Relaxed structures from a DFT study of Bi on Se's site in GeSe (Pnma)

They can include metastable forms and reference structures, such as a clean host or a free molecule. Learned potentials proposed many of the starting structures, and made any amorphous part.

A periodic cell (BiGe48Se47, charge +3), relaxed in r2SCAN+rVV10:
96
Lattice="-10.9665 0 9.0978 10.9665 0 9.0978 0 11.3908 9.0978" pbc="T T T"
Se -1.696 0.972 2.252
Ge -1.405 2.849 3.963
Bi 3.397 1.474 4.349
Ge 0.348 0.785 5.407
Ge -4.269 0.999 6.206
Se 1.824 2.792 6.54
Se -1.576 4.779 6.806
Se 1.667 6.665 6.765
Se -1.692 0.974 6.995
Ge 4.323 2.89 7.491
Ge -1.3 6.705 8.485
Ge -1.312 2.981 8.602
Se 3.859 0.991 9.099
Se -3.823 2.897 9.099
Se 7.071 2.894 9.118
Se 3.905 4.798 9.089
Se -3.852 6.701 9.092
Se -7.127 0.984 9.151
Ge 1.338 8.489 9.54
Ge 1.348 1.02 9.649
Ge 1.398 4.74 9.584
Ge -9.629 0.972 9.707
Ge -4.028 4.802 10.726
Ge -4.083 1.006 10.845
Ge 6.758 0.968 10.781
Ge -4.174 8.597 10.796
Ge 6.835 4.786 10.859
Se 1.587 6.635 11.285
Se 1.473 10.372 11.282
Se -1.595 0.999 11.389
Se 1.61 2.902 11.353
Se -1.594 4.82 11.381
Se -1.652 8.592 11.402
Se -9.306 2.661 11.6
Ge 4.087 6.666 11.911
Ge -6.785 6.88 11.914
Ge 4.123 2.921 11.953
Ge 3.863 10.423 11.976
Ge -5.771 3.318 12.288
Ge -1.208 2.906 13.014
Ge -1.46 10.496 13.041
Ge -1.331 6.72 13.127
Se 3.853 4.808 13.646
Se 3.766 8.572 13.629
Se 3.851 1.035 13.654
Se 7.07 2.881 13.651
Se -6.926 5.058 13.671
Se -3.821 6.713 13.717
Se 7.099 6.663 13.657
Se -7.101 8.697 13.651
Se -3.899 10.483 13.683
Se -3.77 2.943 13.838
Ge -9.508 4.813 14.077
Ge 1.362 4.769 14.249
Ge 1.353 1.018 14.257
Ge 1.247 8.493 14.278
Ge 6.857 4.774 15.378
Ge -4.15 8.595 15.426
Ge 6.808 8.559 15.351
Ge -4.093 0.923 15.49
Ge -4.083 4.914 15.514
Se 9.323 8.585 15.897
Se -1.609 1.004 15.96
Se 1.619 2.901 15.966
Se -1.597 4.811 16
Se 1.623 6.63 15.983
Se -1.645 8.579 16.003
Se 1.473 10.393 15.975
Ge 4.023 10.548 16.422
Ge 4.108 2.879 16.547
Ge -6.788 6.724 16.487
Ge 4.143 6.669 16.519
Ge -6.86 10.521 16.513
Ge 9.607 10.459 17.635
Ge -1.369 2.889 17.695
Ge -1.331 6.691 17.719
Ge -1.366 10.394 17.778
Se 3.862 8.652 18.126
Se -7.112 8.608 18.21
Se 7.078 10.475 18.159
Se 3.928 4.774 18.281
Se -3.847 6.705 18.286
Se -3.873 10.494 18.262
Ge 1.349 8.615 18.741
Ge 1.498 4.702 18.971
Ge -4.163 8.598 19.989
Se 1.602 10.52 20.436
Se -1.601 4.764 20.505
Se 1.668 6.714 20.492
Se -1.654 8.596 20.547
Ge 4.111 10.556 21.025
Ge -1.361 6.679 22.227
Ge -1.383 10.49 22.243
Se -3.921 10.52 22.789
Ge 1.361 8.618 23.309
Se 1.604 10.502 25.045

A periodic cell (BiGe24Se23, atomic moments summing to 0.7 μB), relaxed in r2SCAN+rVV10 with forces of up to 0.24 eV/Å left:
48
Lattice="0 -3.7969 -9.0978 0 -11.3908 0 -10.9665 0 -4.5489" pbc="T T T"
Se -9.273 -8.507 -11.564
Se -9.192 -12.27 -11.504
Se -9.235 -4.732 -11.522
Ge -6.735 -12.156 -10.858
Ge -6.757 -4.808 -10.912
Ge -6.827 -8.479 -10.831
Ge -1.337 -8.616 -9.618
Se -7.195 -10.345 -9.167
Se -7.21 -6.628 -9.18
Se -3.784 -4.833 -9.058
Se -3.807 -12.447 -9.035
Se -3.818 -8.635 -9.048
Bi -7.203 -2.81 -9.047
Ge -9.688 -10.416 -8.603
Ge -9.696 -6.622 -8.599
Ge -9.968 -2.833 -8.407
Ge -4.165 -10.545 -7.373
Ge -4.14 -6.733 -7.375
Ge -4.102 -2.976 -7.342
Se -9.389 -12.259 -6.859
Se -9.347 -8.522 -6.931
Se -9.353 -4.766 -6.871
Se -1.67 -10.498 -6.775
Se -1.648 -6.699 -6.771
Se -1.613 -2.906 -6.778
Ge -6.869 -12.274 -6.37
Ge -6.839 -8.474 -6.373
Ge -6.803 -4.626 -6.404
Ge -1.319 -12.388 -5.098
Ge -1.328 -8.595 -5.093
Ge -1.323 -4.795 -5.09
Se -7.173 -6.554 -4.785
Se -7.131 -10.369 -4.659
Se -7.136 -2.786 -4.716
Se -3.79 -12.431 -4.53
Se -3.811 -8.618 -4.526
Se -3.801 -4.83 -4.538
Ge -9.581 -10.388 -4.054
Ge -9.596 -6.618 -4.136
Ge -9.613 -2.812 -4.111
Ge -4.174 -10.537 -2.863
Ge -4.183 -2.945 -2.86
Ge -4.185 -6.739 -2.846
Se -1.693 -10.496 -2.236
Se -1.686 -6.705 -2.214
Se -1.687 -2.911 -2.196
Ge -1.327 -8.597 -0.554
Ge -1.312 -0.983 -0.546

A periodic cell (BiGe24Se23, charge +2, atomic moments summing to 0.7 μB), relaxed in r2SCAN+rVV10 with forces of up to 0.11 eV/Å left:
48
Lattice="0 -3.7969 -9.0978 0 -11.3908 0 -10.9665 0 -4.5489" pbc="T T T"
Se -9.399 -8.484 -11.539
Se -9.486 -4.677 -11.472
Se -9.183 -12.33 -11.437
Ge -6.9 -8.343 -10.978
Ge -6.645 -12.066 -10.891
Ge -7.134 -4.644 -10.768
Ge -1.333 -8.628 -9.586
Ge -1.351 -4.695 -9.638
Se -7.073 -10.223 -9.283
Se -7.273 -6.571 -9.212
Se -3.811 -8.595 -9.054
Se -3.812 -4.777 -9.057
Se -3.738 -12.392 -9.047
Bi -7.09 -2.554 -8.854
Ge -9.522 -10.492 -8.753
Ge -9.739 -6.737 -8.517
Ge -10.462 -3.027 -8.259
Ge -4.117 -10.494 -7.402
Ge -4.164 -6.702 -7.376
Se -8.969 -12.525 -7.253
Ge -4.042 -2.898 -7.345
Se -9.269 -8.657 -6.931
Se -1.645 -10.487 -6.769
Se -1.676 -6.671 -6.791
Se -9.441 -4.834 -6.783
Se -1.597 -2.86 -6.792
Ge -6.776 -8.494 -6.316
Ge -6.899 -4.606 -6.272
Ge -6.265 -12.254 -5.978
Ge -1.372 -12.346 -5.109
Ge -1.301 -8.557 -5.091
Ge -1.393 -4.78 -5.125
Se -7.161 -6.574 -4.687
Se -3.852 -4.775 -4.556
Se -3.868 -12.395 -4.484
Se -7.038 -10.344 -4.526
Se -3.783 -8.572 -4.538
Se -7.15 -2.772 -4.512
Ge -9.552 -10.37 -4.088
Ge -9.631 -6.66 -4.066
Ge -9.697 -2.778 -4.102
Ge -4.171 -6.702 -2.872
Ge -4.172 -10.42 -2.811
Ge -4.245 -2.949 -2.846
Se -1.671 -10.473 -2.282
Se -1.688 -6.656 -2.244
Se -1.699 -2.887 -2.163
Ge -1.272 -8.569 -0.611

A periodic cell (BiGe24Se23, charge +2, atomic moments summing to 0.7 μB), relaxed in r2SCAN+rVV10:
48
Lattice="0 -3.7969 -9.0978 0 -11.3908 0 -10.9665 0 -4.5489" pbc="T T T"
Se -9.28 -12.201 -11.559
Se -9.242 -8.463 -11.544
Se -9.127 -4.617 -11.431
Ge -6.885 -12.159 -10.756
Ge -6.79 -8.475 -10.836
Ge -6.653 -4.794 -10.793
Ge -1.394 -12.41 -9.646
Ge -1.351 -8.703 -9.568
Ge -1.278 -4.73 -9.615
Se -7.193 -10.315 -9.154
Se -7.141 -6.636 -9.168
Se -3.873 -12.476 -9.019
Se -3.823 -8.617 -9.047
Se -3.735 -4.848 -9.04
Bi -7.139 -2.822 -8.905
Ge -9.718 -10.375 -8.561
Ge -9.648 -6.538 -8.591
Ge -10.462 -2.846 -8.188
Ge -4.196 -10.537 -7.37
Ge -4.081 -6.738 -7.356
Ge -3.972 -2.977 -7.316
Se -9.171 -4.632 -6.95
Se -9.379 -12.256 -6.861
Se -9.342 -8.44 -6.908
Se -1.668 -10.496 -6.829
Se -1.588 -6.71 -6.794
Se -1.503 -2.934 -6.796
Ge -6.833 -8.434 -6.4
Ge -6.85 -12.246 -6.334
Ge -6.329 -4.597 -6.123
Ge -1.231 -12.36 -5.163
Ge -1.284 -8.614 -5.113
Ge -1.32 -4.828 -5.126
Se -7.087 -10.328 -4.678
Se -7.065 -6.571 -4.667
Se -3.713 -12.449 -4.596
Se -3.773 -8.643 -4.572
Se -6.99 -2.689 -4.584
Se -3.845 -4.863 -4.538
Ge -9.553 -6.501 -4.199
Ge -9.542 -10.379 -4.068
Ge -9.492 -2.735 -4.038
Ge -4.152 -10.57 -2.917
Ge -4.248 -6.829 -2.868
Ge -4.186 -2.907 -2.922
Se -1.691 -10.492 -2.243
Se -1.769 -6.737 -2.2
Se -1.655 -2.929 -2.14

A periodic cell (BiGe24Se23, charge +3), relaxed in HSE06:
48
Lattice="0 -3.7969 -9.0978 0 -11.3908 0 -10.9665 0 -4.5489" pbc="T T T"
Ge -9.53 -10.541 -12.996
Se -9.584 -4.787 -11.579
Se -9.363 -8.538 -11.467
Se -9.472 -12.554 -11.299
Ge -6.859 -8.257 -10.919
Ge -7.199 -4.681 -10.925
Ge -5.82 -11.725 -10.656
Ge -1.377 -4.696 -9.568
Bi -7.635 -13.585 -9.526
Ge -1.287 -8.662 -9.512
Se -6.918 -10.066 -9.157
Se -7.3 -6.44 -9.205
Se -3.854 -4.822 -9.098
Se -3.873 -12.355 -9.034
Se -3.771 -8.625 -9.049
Ge -9.419 -10.418 -8.736
Ge -9.727 -6.691 -8.523
Ge -10.534 -3.052 -8.186
Ge -4.182 -6.73 -7.397
Ge -4.24 -2.972 -7.406
Ge -4.142 -10.427 -7.318
Se -8.972 -12.491 -7.246
Se -9.197 -8.597 -6.939
Se -1.777 -2.898 -6.856
Se -1.661 -10.53 -6.802
Se -1.691 -6.697 -6.825
Se -9.48 -4.867 -6.732
Ge -6.733 -8.506 -6.224
Ge -6.936 -4.681 -6.204
Ge -6.485 -12.287 -6.039
Ge -1.407 -12.421 -5.153
Ge -1.236 -8.602 -5.154
Ge -1.361 -4.794 -5.222
Se -3.703 -8.615 -4.551
Se -3.814 -4.774 -4.574
Se -3.891 -12.423 -4.485
Se -7.132 -10.384 -4.519
Se -7.079 -6.614 -4.51
Se -7.223 -2.799 -4.5
Ge -9.635 -10.479 -4.125
Ge -9.728 -2.921 -4.139
Ge -3.91 -6.69 -2.984
Ge -4.137 -10.482 -2.813
Ge -4.204 -2.947 -2.835
Se -1.663 -10.504 -2.265
Se -1.562 -6.69 -2.216
Se -1.683 -2.919 -2.088
Ge -1.324 -8.628 -0.597

A periodic cell (BiGe24Se23, charge +2, net moment 1 μB), relaxed in HSE06:
48
Lattice="0 -3.7969 -9.0978 0 -11.3908 0 -10.9665 0 -4.5489" pbc="T T T"
Ge -9.462 -10.607 -12.956
Se -9.402 -4.79 -11.625
Se -9.239 -8.585 -11.446
Se -9.353 -12.602 -11.323
Ge -6.947 -4.684 -11.034
Ge -6.775 -8.334 -10.803
Ge -5.8 -11.92 -10.486
Ge -1.407 -12.397 -9.653
Bi -7.588 -13.801 -9.529
Ge -1.311 -8.67 -9.546
Ge -1.393 -4.705 -9.547
Se -7.238 -6.427 -9.22
Se -6.962 -10.183 -9.086
Se -3.777 -8.609 -9.02
Se -3.854 -4.812 -9.012
Se -3.89 -12.4 -8.891
Ge -9.526 -10.425 -8.656
Ge -9.69 -6.611 -8.618
Ge -10.413 -2.833 -8.137
Ge -4.145 -10.409 -7.262
Ge -4.113 -6.737 -7.335
Ge -4.153 -3.056 -7.179
Se -9.246 -8.506 -6.992
Se -9.45 -12.222 -6.802
Se -1.636 -10.487 -6.794
Se -1.6 -6.699 -6.819
Se -9.486 -4.806 -6.818
Se -1.649 -2.853 -6.829
Ge -6.959 -12.358 -6.319
Ge -6.769 -8.507 -6.327
Ge -6.965 -4.673 -6.316
Ge -1.209 -4.775 -5.217
Ge -1.342 -12.363 -5.128
Ge -1.208 -8.578 -5.13
Se -7.183 -10.424 -4.668
Se -3.729 -4.751 -4.68
Se -3.826 -12.399 -4.567
Se -3.712 -8.599 -4.581
Se -7.05 -6.602 -4.627
Se -7.246 -2.839 -4.617
Ge -9.667 -10.483 -4.168
Ge -9.704 -2.97 -4.091
Ge -4.095 -6.676 -3.025
Ge -4.177 -2.929 -2.961
Ge -4.184 -10.487 -2.903
Se -1.756 -10.479 -2.206
Se -1.73 -6.701 -2.197
Se -1.69 -2.902 -2.097

A periodic cell (BiGe24Se23, charge +1), relaxed in HSE06:
48
Lattice="0 -3.7969 -9.0978 0 -11.3908 0 -10.9665 0 -4.5489" pbc="T T T"
Se -9.369 -8.481 -11.566
Se -9.225 -12.278 -11.474
Se -9.432 -4.739 -11.535
Ge -6.744 -12.158 -10.878
Ge -6.909 -8.38 -10.914
Ge -7.103 -4.673 -10.745
Ge -1.319 -8.601 -9.592
Ge -1.315 -4.703 -9.628
Se -7.134 -10.28 -9.267
Se -7.31 -6.596 -9.164
Se -3.793 -8.578 -9.052
Se -3.774 -4.786 -9.059
Se -3.762 -12.399 -9.01
Bi -7.12 -2.578 -8.838
Ge -9.565 -10.494 -8.682
Ge -9.746 -6.726 -8.465
Ge -10.341 -3.083 -8.28
Ge -4.106 -10.478 -7.376
Ge -4.166 -6.688 -7.383
Ge -4.063 -2.92 -7.33
Se -8.965 -12.499 -7.192
Se -9.281 -8.661 -6.879
Se -1.637 -10.466 -6.761
Se -1.695 -6.661 -6.753
Se -9.348 -4.835 -6.783
Se -1.594 -2.886 -6.762
Ge -6.8 -8.505 -6.283
Ge -6.711 -4.662 -6.285
Ge -6.438 -12.25 -6.072
Ge -1.352 -12.348 -5.104
Ge -1.306 -8.555 -5.074
Ge -1.411 -4.785 -5.093
Se -7.184 -6.594 -4.672
Se -7.083 -2.809 -4.574
Se -3.829 -12.378 -4.502
Se -7.045 -10.355 -4.496
Se -3.776 -8.575 -4.505
Se -3.856 -4.786 -4.5
Ge -9.598 -2.818 -4.175
Ge -9.532 -10.368 -4.067
Ge -9.639 -6.628 -4.111
Ge -4.157 -10.454 -2.808
Ge -4.172 -6.719 -2.815
Ge -4.205 -2.895 -2.843
Se -1.665 -10.46 -2.24
Se -1.678 -6.669 -2.189
Se -1.651 -2.87 -2.196
Ge -1.293 -8.569 -0.543

A periodic cell (BiGe24Se23, net moment 1 μB), relaxed in HSE06:
48
Lattice="0 -3.7969 -9.0978 0 -11.3908 0 -10.9665 0 -4.5489" pbc="T T T"
Se -9.173 -12.291 -11.479
Se -9.261 -8.523 -11.516
Se -9.183 -4.725 -11.488
Ge -6.711 -4.84 -10.857
Ge -6.715 -12.14 -10.829
Ge -6.828 -8.489 -10.753
Ge -1.347 -12.38 -9.612
Ge -1.36 -8.594 -9.575
Ge -1.349 -4.772 -9.595
Se -7.209 -10.357 -9.102
Se -7.222 -6.627 -9.113
Bi -7.205 -2.798 -9.066
Se -3.809 -12.42 -9.004
Se -3.823 -8.618 -9.002
Se -3.798 -4.816 -8.996
Ge -9.699 -10.431 -8.557
Ge -9.706 -6.625 -8.558
Ge -9.908 -2.824 -8.381
Ge -4.147 -10.528 -7.332
Ge -4.11 -6.725 -7.313
Ge -4.072 -2.936 -7.294
Se -9.358 -8.526 -6.898
Se -9.416 -12.274 -6.803
Se -1.657 -10.487 -6.755
Se -1.617 -6.682 -6.754
Se -9.392 -4.76 -6.823
Se -1.588 -2.88 -6.759
Ge -6.911 -12.303 -6.363
Ge -6.855 -8.487 -6.371
Ge -6.885 -4.647 -6.387
Ge -1.3 -12.368 -5.074
Ge -1.305 -8.58 -5.086
Ge -1.296 -4.768 -5.076
Se -7.11 -10.386 -4.659
Se -7.172 -6.583 -4.733
Se -7.127 -2.802 -4.688
Se -3.759 -4.809 -4.551
Se -3.767 -12.415 -4.516
Se -3.775 -8.599 -4.513
Ge -9.6 -6.641 -4.086
Ge -9.587 -2.821 -4.056
Ge -9.545 -10.407 -4.034
Ge -4.164 -10.516 -2.861
Ge -4.149 -6.701 -2.855
Ge -4.181 -2.936 -2.87
Se -1.707 -10.486 -2.189
Se -1.683 -6.684 -2.178
Se -1.715 -2.897 -2.147

A periodic cell (BiGe24Se23, charge -1), relaxed in HSE06:
48
Lattice="0 -3.7969 -9.0978 0 -11.3908 0 -10.9665 0 -4.5489" pbc="T T T"
Se -9.232 -12.273 -11.454
Se -9.301 -8.511 -11.505
Se -9.237 -4.754 -11.48
Ge -6.76 -12.17 -10.866
Ge -6.749 -4.803 -10.891
Ge -6.849 -8.491 -10.806
Ge -1.302 -12.367 -9.608
Ge -1.354 -8.565 -9.587
Ge -1.32 -4.784 -9.6
Se -7.168 -6.629 -9.15
Se -7.182 -10.356 -9.145
Se -3.765 -12.395 -9.015
Se -3.821 -8.608 -9.016
Se -3.776 -4.82 -9.023
Bi -7.025 -2.793 -9.024
Ge -9.653 -10.433 -8.568
Ge -9.642 -6.618 -8.583
Ge -9.716 -2.819 -8.55
Ge -4.173 -2.933 -7.367
Ge -4.127 -10.518 -7.338
Ge -4.137 -6.712 -7.341
Se -9.363 -12.279 -6.856
Se -9.335 -8.527 -6.91
Se -9.357 -4.749 -6.883
Se -1.649 -10.476 -6.738
Se -1.66 -6.673 -6.748
Se -1.633 -2.881 -6.731
Ge -6.862 -4.694 -6.358
Ge -6.873 -12.269 -6.324
Ge -6.864 -8.505 -6.303
Ge -1.272 -12.388 -5.057
Ge -1.308 -8.564 -5.084
Ge -1.304 -4.755 -5.055
Se -7.234 -6.603 -4.69
Se -7.149 -2.812 -4.689
Se -7.167 -10.381 -4.591
Se -3.757 -12.4 -4.488
Se -3.776 -8.593 -4.491
Se -3.781 -4.8 -4.506
Ge -9.663 -6.632 -4.072
Ge -9.616 -2.82 -4.076
Ge -9.614 -10.405 -3.99
Ge -4.146 -10.512 -2.831
Ge -4.144 -6.697 -2.818
Ge -4.195 -2.911 -2.838
Se -1.682 -10.478 -2.177
Se -1.66 -6.674 -2.17
Se -1.711 -2.885 -2.166

A periodic cell (BiGe24Se23, charge +3), relaxed in DD-RSH-CAM:
48
Lattice="0 -3.7969 -9.0978 0 -11.3908 0 -10.9665 0 -4.5489" pbc="T T T"
Ge -9.54 -10.541 -12.999
Se -9.581 -4.783 -11.579
Se -9.365 -8.538 -11.466
Se -9.482 -12.55 -11.302
Ge -6.852 -8.257 -10.92
Ge -7.183 -4.676 -10.935
Ge -5.816 -11.733 -10.655
Ge -1.369 -4.696 -9.568
Bi -7.638 -13.588 -9.517
Ge -1.276 -8.661 -9.508
Se -6.921 -10.068 -9.155
Se -7.3 -6.437 -9.208
Se -3.857 -4.823 -9.1
Se -3.867 -12.361 -9.033
Se -3.77 -8.63 -9.05
Ge -9.43 -10.424 -8.732
Ge -9.737 -6.688 -8.525
Ge -10.54 -3.038 -8.185
Ge -4.195 -6.733 -7.397
Ge -4.25 -2.973 -7.399
Ge -4.152 -10.432 -7.317
Se -8.988 -12.479 -7.216
Se -9.193 -8.593 -6.938
Se -1.775 -2.9 -6.857
Se -1.66 -10.533 -6.807
Se -1.693 -6.698 -6.828
Se -9.479 -4.863 -6.732
Ge -6.72 -8.506 -6.223
Ge -6.925 -4.68 -6.204
Ge -6.476 -12.285 -6.041
Ge -1.393 -12.422 -5.153
Ge -1.218 -8.604 -5.157
Ge -1.343 -4.795 -5.222
Se -3.696 -8.618 -4.559
Se -3.81 -4.771 -4.579
Se -3.891 -12.426 -4.487
Se -7.129 -10.381 -4.514
Se -7.078 -6.615 -4.505
Se -7.229 -2.797 -4.497
Ge -9.643 -10.48 -4.135
Ge -9.742 -2.919 -4.141
Ge -3.911 -6.693 -2.992
Ge -4.148 -10.483 -2.813
Ge -4.222 -2.947 -2.83
Se -1.664 -10.505 -2.27
Se -1.56 -6.688 -2.218
Se -1.69 -2.92 -2.088
Ge -1.308 -8.631 -0.596

A periodic cell (BiGe24Se23, charge +2, net moment 1 μB), relaxed in DD-RSH-CAM:
48
Lattice="0 -3.7969 -9.0978 0 -11.3908 0 -10.9665 0 -4.5489" pbc="T T T"
Ge -9.473 -10.606 -12.962
Se -9.398 -4.788 -11.624
Se -9.239 -8.586 -11.444
Se -9.363 -12.595 -11.327
Ge -6.932 -4.684 -11.039
Ge -6.766 -8.332 -10.802
Ge -5.79 -11.928 -10.49
Ge -1.391 -12.398 -9.649
Bi -7.594 -13.803 -9.507
Ge -1.301 -8.671 -9.542
Ge -1.385 -4.704 -9.545
Se -7.239 -6.424 -9.219
Se -6.961 -10.185 -9.087
Se -3.776 -8.612 -9.019
Se -3.856 -4.81 -9.014
Se -3.884 -12.407 -8.891
Ge -9.535 -10.427 -8.659
Ge -9.7 -6.61 -8.619
Ge -10.426 -2.832 -8.14
Ge -4.154 -10.415 -7.26
Ge -4.122 -6.736 -7.333
Ge -4.161 -3.058 -7.17
Se -9.246 -8.505 -6.991
Se -9.452 -12.221 -6.796
Se -1.635 -10.486 -6.798
Se -1.598 -6.699 -6.822
Se -9.49 -4.805 -6.816
Se -1.645 -2.85 -6.832
Ge -6.952 -12.358 -6.32
Ge -6.759 -8.507 -6.329
Ge -6.958 -4.671 -6.32
Ge -1.195 -4.772 -5.219
Ge -1.332 -12.361 -5.127
Ge -1.194 -8.578 -5.129
Se -7.182 -10.422 -4.664
Se -3.727 -4.747 -4.691
Se -3.826 -12.402 -4.569
Se -3.709 -8.598 -4.585
Se -7.049 -6.601 -4.625
Se -7.249 -2.839 -4.615
Ge -9.677 -10.483 -4.174
Ge -9.714 -2.97 -4.092
Ge -4.1 -6.67 -3.029
Ge -4.192 -2.932 -2.962
Ge -4.194 -10.488 -2.903
Se -1.758 -10.477 -2.207
Se -1.729 -6.702 -2.196
Se -1.698 -2.904 -2.095

A periodic cell (BiGe24Se23, charge +1), relaxed in DD-RSH-CAM:
48
Lattice="0 -3.7969 -9.0978 0 -11.3908 0 -10.9665 0 -4.5489" pbc="T T T"
Se -9.37 -8.481 -11.566
Se -9.225 -12.277 -11.473
Se -9.429 -4.742 -11.537
Ge -6.732 -12.156 -10.882
Ge -6.902 -8.38 -10.914
Ge -7.089 -4.682 -10.756
Ge -1.31 -8.6 -9.589
Ge -1.305 -4.702 -9.626
Se -7.133 -10.279 -9.266
Se -7.312 -6.598 -9.164
Se -3.796 -8.579 -9.055
Se -3.774 -4.788 -9.062
Se -3.762 -12.4 -9.012
Bi -7.13 -2.584 -8.837
Ge -9.574 -10.498 -8.681
Ge -9.761 -6.726 -8.464
Ge -10.354 -3.077 -8.277
Ge -4.115 -10.479 -7.375
Ge -4.179 -6.69 -7.382
Ge -4.07 -2.924 -7.328
Se -8.972 -12.49 -7.174
Se -9.28 -8.662 -6.877
Se -1.635 -10.467 -6.764
Se -1.697 -6.66 -6.755
Se -9.347 -4.835 -6.782
Se -1.591 -2.888 -6.767
Ge -6.789 -8.504 -6.281
Ge -6.69 -4.658 -6.288
Ge -6.424 -12.245 -6.072
Ge -1.339 -12.349 -5.104
Ge -1.291 -8.555 -5.075
Ge -1.401 -4.785 -5.092
Se -7.183 -6.591 -4.67
Se -7.085 -2.808 -4.574
Se -3.827 -12.381 -4.504
Se -7.041 -10.353 -4.488
Se -3.772 -8.575 -4.509
Se -3.855 -4.787 -4.5
Ge -9.609 -2.819 -4.182
Ge -9.54 -10.369 -4.07
Ge -9.649 -6.625 -4.114
Ge -4.167 -10.454 -2.809
Ge -4.181 -6.721 -2.813
Ge -4.225 -2.896 -2.839
Se -1.666 -10.459 -2.243
Se -1.677 -6.668 -2.19
Se -1.659 -2.869 -2.195
Ge -1.282 -8.569 -0.541

A periodic cell (BiGe24Se23, net moment 1 μB), relaxed in DD-RSH-CAM:
48
Lattice="0 -3.7969 -9.0978 0 -11.3908 0 -10.9665 0 -4.5489" pbc="T T T"
Se -9.171 -12.291 -11.477
Se -9.259 -8.524 -11.516
Se -9.179 -4.728 -11.489
Ge -6.699 -4.836 -10.856
Ge -6.705 -12.139 -10.829
Ge -6.817 -8.488 -10.753
Ge -1.336 -12.378 -9.611
Ge -1.351 -8.594 -9.573
Ge -1.338 -4.772 -9.592
Se -7.211 -10.355 -9.1
Se -7.225 -6.626 -9.111
Bi -7.207 -2.794 -9.05
Se -3.808 -12.422 -9.007
Se -3.824 -8.62 -9.004
Se -3.796 -4.818 -8.999
Ge -9.713 -10.432 -8.557
Ge -9.72 -6.624 -8.557
Ge -9.932 -2.825 -8.382
Ge -4.159 -10.53 -7.331
Ge -4.12 -6.726 -7.311
Ge -4.081 -2.94 -7.292
Se -9.36 -8.527 -6.895
Se -9.415 -12.274 -6.8
Se -1.657 -10.486 -6.758
Se -1.614 -6.681 -6.757
Se -9.387 -4.761 -6.821
Se -1.584 -2.879 -6.764
Ge -6.898 -12.299 -6.364
Ge -6.847 -8.487 -6.372
Ge -6.865 -4.647 -6.39
Ge -1.289 -12.368 -5.073
Ge -1.292 -8.578 -5.086
Ge -1.285 -4.767 -5.076
Se -7.112 -10.383 -4.654
Se -7.177 -6.584 -4.732
Se -7.125 -2.802 -4.688
Se -3.758 -4.811 -4.554
Se -3.765 -12.417 -4.519
Se -3.774 -8.599 -4.516
Ge -9.612 -6.642 -4.089
Ge -9.595 -2.823 -4.061
Ge -9.556 -10.407 -4.035
Ge -4.175 -10.517 -2.862
Ge -4.16 -6.702 -2.854
Ge -4.197 -2.937 -2.869
Se -1.709 -10.485 -2.19
Se -1.684 -6.683 -2.181
Se -1.72 -2.896 -2.148

A periodic cell (BiGe24Se23, charge -1), relaxed in DD-RSH-CAM:
48
Lattice="0 -3.7969 -9.0978 0 -11.3908 0 -10.9665 0 -4.5489" pbc="T T T"
Ge -9.626 -14.202 -13.087
Se -9.233 -12.274 -11.451
Se -9.303 -8.511 -11.503
Se -9.235 -4.755 -11.478
Ge -6.75 -12.163 -10.873
Ge -6.737 -4.807 -10.895
Ge -6.84 -8.489 -10.807
Ge -1.29 -12.366 -9.607
Ge -1.346 -8.564 -9.585
Ge -1.308 -4.784 -9.598
Se -7.181 -10.354 -9.144
Se -7.167 -6.629 -9.147
Se -3.763 -12.397 -9.017
Se -3.823 -8.609 -9.02
Se -3.773 -4.822 -9.026
Bi -7.033 -2.79 -9.02
Ge -9.664 -10.434 -8.57
Ge -9.654 -6.619 -8.585
Ge -9.74 -2.82 -8.543
Ge -4.18 -2.937 -7.366
Ge -4.136 -10.519 -7.337
Ge -4.147 -6.713 -7.339
Se -9.366 -12.276 -6.85
Se -9.336 -8.527 -6.909
Se -9.358 -4.752 -6.878
Se -1.658 -6.672 -6.752
Se -1.648 -10.476 -6.741
Se -1.628 -2.881 -6.735
Ge -6.849 -4.692 -6.359
Ge -6.863 -12.267 -6.324
Ge -6.854 -8.505 -6.304
Ge -1.26 -12.387 -5.055
Ge -1.296 -8.563 -5.084
Ge -1.292 -4.755 -5.054
Se -7.235 -6.602 -4.688
Se -7.147 -2.811 -4.686
Se -7.169 -10.38 -4.585
Se -3.754 -12.402 -4.492
Se -3.775 -8.591 -4.494
Se -3.779 -4.801 -4.51
Ge -9.675 -6.632 -4.074
Ge -9.626 -2.821 -4.078
Ge -4.155 -10.513 -2.832
Ge -4.152 -6.697 -2.817
Ge -4.207 -2.912 -2.839
Se -1.682 -10.478 -2.179
Se -1.658 -6.674 -2.172
Se -1.712 -2.884 -2.168
